How well do first-principles methods describe BaLu2Se4 (Pnma)?

Density
- measured: 6.97 g/cm³ (CaFe2O4 type, X-ray)
- calculated, r2SCAN+rVV10: 6.94 g/cm³
- calculated, r2SCAN: 6.83 g/cm³

Volume
- measured: 27.54 Å³/atom (293 K, diffraction)
- calculated, r2SCAN+rVV10: 27.44 Å³/atom
- calculated, r2SCAN: 27.87 Å³/atom